Computed values

Compound; Space group; Case; Method; Remark; Result; experiment
rhombohedral InGaAl2P4; R3m; -; DFT (r2SCAN); -; hole effective mass (harmonic mean over directions) 0.325 m_e; -
rhombohedral RuYF6; R-3m; -; DFT (r2SCAN); -; total magnetic moment per atom 0.12 μB per atom; -
TiNi2Al; Fm-3m; +0.8% biaxial strain in the (001) plane; MEAM (force field); -; "E_strain 0.277 meV atom⁻¹; mean in-plane normal stress in the tension-positive convention 0.421 GPa"; -
orthorhombic SiP; -; -; r2SCAN+D3(BJ); -; "unit-cell parameter a 3.512 angstrom; b-axis lattice constant 20.44 angstrom; lattice parameter c 13.68 angstrom; D_calc 2.397 g/cm³; mean nearest-neighbour distance 2.256 angstrom"; a = 3.526, b = 20.563, c = 13.666 Å (293 K, diffraction, on the paper's own axes), density 2.4 g/cm³ (powder)
tetragonal Cd4CuO5; I4/m; -; MACE-MPA-0 (machine-learned potential); -; "VRH shear modulus G 38.65 GPa; Young's modulus (Voigt–Reuss–Hill average) 105.3 GPa; polycrystalline Poisson's ratio ν (Hill average) 0.363; longitudinal wave speed cL in a polycrystal 4.842 km/s; polycrystalline transverse sound velocity 2.247 km/s; Debye characteristic temperature from elastic data 321.5 K"; -
NaTlZn2P2; P-3m1; -; MS-B86bl; -; me* 0.35 m_e; -
Hf2TlC MAX phase; -; -1.5% [0001] uniaxial strain; DFT (r2SCAN); -; "unit-cell parameter a 3.339 angstrom; lattice parameter c 14.51 angstrom; D_calc 13.60 g/cm³; mean nearest-neighbour distance 2.476 angstrom; shortest Hf–X distance (X in the first shell) 2.267 angstrom; largest Hf–ligand distance in the first coordination shell 2.267 angstrom"; "unstrained Hf2TlC (M2AX (211 MAX phase), P63/mmc): density 13.65 g/cm³ (theoretical density from lattice parameters); unstrained Hf2TlC (MAX phase, P63/mmc): a = 3.32, c = 14.62 Å"
Sn3Ge7Si2; Cm; -1% biaxial strain in the (010) plane; DFT-LDA; -; theoretical Eg 0.00 eV; -
trigonal Ga4NP2As; P3m1; P3m1 atomic arrangement with 40% mixed pairs; rMS-RPBEl; doubtful: it includes the strain energy of another functional's geometry; total energy minus that of the P3m1 configuration in which 20% of pairs are unlike -1.005 meV atom⁻¹; -
tetragonal Sr2HfO4; I4/mmm; under an applied pressure of 15 GPa; DFT-LDA; -; V/N 13.4 A^3/atom; -
orthorhombic FePtPd3Ir3; Pmm2; -; DFT-LDA; -; theoretical Eg 0.00 eV; -
C28H16S2; P21/c; at 3 GPa; HISS; -; theoretical Eg 2.42 eV; -